vdW-DF2 gives Cr3Si in Pm-3n a total magnetic moment per atom of 0.0 μB per atom. BLYP predicts that clinopyroxene CaFeSi2O6 has an average volume per atom of 12 Å³/atom. Measurements on it find a volume of 11.35 Å³/atom (diffraction).